{"compound": "Pb4SnTe5", "space_group": "I4/mmm", "method": "GFN1-xTB (tight binding)", "volume [Å³/atom]": 29.2}
{"compound": "3C-SiC", "space_group": "F-43m", "system": "+3% uniaxial strain along [110], other dimensions held", "method": "HSE06@PBE", "theoretical band gap [eV]": 2.07, "expt.": "unstrained SiC (3C, F-43m): band gap = 2.2 eV (298 K)"}
{"compound": "Ga4S2SeTe", "system": "freestanding sheet", "method": "PBE", "remark": "doubtful", "electron affinity [eV]": 3.95}
{"compound": "CrLiO2", "space_group": "C2/m, monoclinic", "method": "SevenNet-0 (machine-learned potential)", "remark": "doubtful", "volume [Å³/atom]": 9.2, "expt.": "CrLiO2 (R-3m): volume = 8.76 Å³/atom (diffraction)"}
{"compound": "Mo2SSe3", "space_group": "P3m1, trigonal", "system": "biaxially strained by +1.5% in the (0001) plane, cell otherwise fixed", "method": "HSE06@PBE", "theoretical smallest direct gap [eV]": 1.498}
{"compound": "AlIn2P3", "space_group": "P-3m1, trigonal", "system": "P3m1-ordered, unlike-pair fraction 17%", "method": "LAK", "remark": "doubtful: it includes the strain energy of another functional's geometry", "formation energy [eV/atom]": -0.09}
{"compound": "Co3Ir", "space_group": "Pmm2", "system": "+2% biaxial strain in the (001) plane", "method": "PBE", "density of states within about 0.2 eV of the Fermi level [states/eV per atom]": 1.118, "spin polarisation near the Fermi level [%]": -30.81, "largest spin moment on one atom [μB]": 1.828, "energy relative to the unstrained cell [meV/atom]": 11.35, "mean in-plane stress, positive in tension [GPa]": 7.607}
{"compound": "B2 AuZn", "space_group": "Pm-3m", "method": "PBE", "lattice constant a [Å]": 3.188, "density [g/cm³]": 13.45, "mean distance to the nearest neighbour [Å]": 2.761, "expt.": "a = 3.15 Å (β' cP2)"}